Compound  Space group  System  Functional  Remark  Result  observed
HgMgTe3Zn  P3m1  -  PBE+D3(BJ)  -  orientationally averaged effective hole mass (harmonic average) 0.145 m_0  -
CuAu-ordered AlGaAs2  P-4m2  -  GFN1-xTB (tight binding)  -  largest normal-mode wavenumber at the simulation cell's Brillouin-zone center 328.4 cm⁻¹; E_mix (ref. GaAs and AlAs, both F-43m) -30.22 meV/atom  -
Al2GaInO6  R3  -  vdW-DF-cx  -  heat of formation -2.47 eV atom⁻¹  -
ordered In0.5Ga0.5Bi  P3m1  -  PBE  -  lowest zone-center optical phonon frequency (negative if imaginary) 21.49 cm⁻¹  -
GdScSi2(010) surface  Amm2  film thickness 8.3 Å  PBE  -  E_surf 1.58 J/m2  -
10H-I2Pb  P3m1  nanosheet, 1 monolayer  PET-OMat-S+D3(BJ) (machine-learned potential)  -  heat of formation -0.87 eV atom⁻¹  -
zinc-blende Si0.5Ge0.5(110) surface  -  7.8 Å layer with hydrogen surface passivation  GLLB-SC  -  computed band-gap energy 1.93 eV  Si0.5Ge0.5 (alloy, amorphous): optical gap 1.45 eV (film, hydrogenated a-Si,Ge:H, about 50 at.% Ge, glow discharge, Tauc plot)
Ag2CuSn  Pm  -  PBEsol  -  unit-cell edge length a 5.045 angstrom; cell length b 4.582 angstrom; c-axis lattice parameter 5.818 angstrom; density ρ 9.832 g/cc; average distance from each atom to its closest neighbor 2.764 angstrom; lattice parameter β (conventional cell) 91.41 degrees  -
O8Ta2Zn3  C2/c  neutral O monovacancy (V_O) (site 4 of 4), supercell of 26 atoms  PBEsol  -  computed largest gap near EF 1.839 eV; computed energy gap between occupied and unoccupied states 1.839 eV  undoped O8Ta2Zn3 (C2/c): band gap 4.5 eV (powder, UV-Vis diffuse reflectance)
ordered Ga0.8Al0.2As  Imm2  neutral antisite Ga on the As sublattice (Ga_As) (next to 4 Ga), 30-site supercell, all Δμ = 0 relative to the elemental phases  LDA  doubtful: it includes the strain energy of another functional's geometry  energy of formation 1.87 eV  -
FePbRu2(110) surface  Fm-3m  film thickness 11.0 Å  r2SCAN  doubtful  workfunction 4.31 eV  -
SSe2TeW2  Cm  nanosheet, 2-layer stack  rev-vdW-DF2  doubtful  ionization potential 4.31 eV  -
ordered TiGe0.5Si1.5  C2  -  PET-OMat-S (machine-learned potential)  -  heat of formation -0.50 eV atom⁻¹  -
ordered MgI0.75Br1.25  -  nanosheet  TPSS  -  computed band-gap energy 4.19 eV  -
SeTe5W3  -  nanosheet  HSE06+D3(BJ)-ATM  doubtful  ionization potential 4.95 eV  -
Si9Sn5  Cm  substitutional Ga impurity at the Si site (Ga_Si) (site 4 of 9), 1 out of 27  BLYP  -  density of electronic states g(E) within roughly 0.4 eV on either side of the Fermi level 0.087 states/eV per atom  -
ordered In0.4Ga0.6P(11-20) surface  R3m  film thickness 7.9 Å  PBEsol  -  average distance from each atom to its closest neighbor 2.388 angstrom; vertical distance between the film's topmost and bottommost nuclei 6.885 angstrom; shortest interatomic distance d_min 2.319 angstrom  -
Mg5O6Zn  Cmmm  substitutional Au impurity at the Mg site (Au_Mg) (site 3 of 3), 1 out of 20  PBEsol  -  M_tot per cell 1 μB; maximum site-projected spin moment 0.488 μB  -
As2Br5ClI6Sb2  -  nanosheet  WC  doubtful  E_vac − E_CBM 4.26 eV  -
AlAs2Bi2Ga2In  Pm  -  PBE+D3  -  heat of formation -0.14 eV atom⁻¹  -
MgPb  -  (100) film, about 11 Å thick (on the ordered crystal's own axes), with In for the outermost Mg  PBEsol  -  workfunction 3.99 eV  -
tolbachite (Cl2Cu)  -  nanosheet, 3-layer stack  PBE+D3(BJ)  -  ionization potential 6.60 eV  -
As3BIn2(11-20) surface  P3m1  film thickness 6.1 Å  PBE  -  ionization potential 4.56 eV  -
TlSe-type TlInTe2  I4/mcm  (101) surface, 5.4 Å film  PET-OMat-S (machine-learned potential)  -  E_surf 0.09 J/m2  -
FK(001) surface  Fm-3m  film thickness 16.0 Å  PBE+D4  -  E_vac − E_CBM 0.65 eV  -
AlNi  P4/mmm  -  LDA  doubtful: it includes the strain energy of another functional's geometry  ΔH_mix from the Fm-3m end members Ni and Al -708.0 meV/atom  -
Pt8Ge3Si5  Pm  neutral Ge vacancy (next to 1 Ge, 6 Pt and 1 Si), 32-atom cell  PBEsol  -  density of electronic states g(E) within roughly 0.4 eV on either side of the Fermi level 0.255 states/eV per atom  -
cubic BaTiO3  Pm-3m  -  SevenNet-l3i5 (machine-learned potential)  -  V/N 13.1 A^3/atom  volume 13.14 Å³/atom (298 K, diffraction)
NaTl  Fd-3m  -  PBEsol  -  V/N 26.2 A^3/atom  volume 25.97 Å³/atom (diffraction)
CSi5  I-4m2  neutral Cu in an interstitial position (Cu_i), 30-atom supercell, Si-rich conditions  RPBE  doubtful: it includes the strain energy of another functional's geometry  energy of formation 1.22 eV  -
AgAl3(11-20) surface  P-6m2  film thickness 4.3 Å  LDA  doubtful: it includes the strain energy of another functional's geometry  E_surf 1.24 J/m2  -
K3O2Pt(100) surface  P4_2/mnm  film thickness 9.4 Å  PBE  -  computed band-gap energy 0.00 eV  -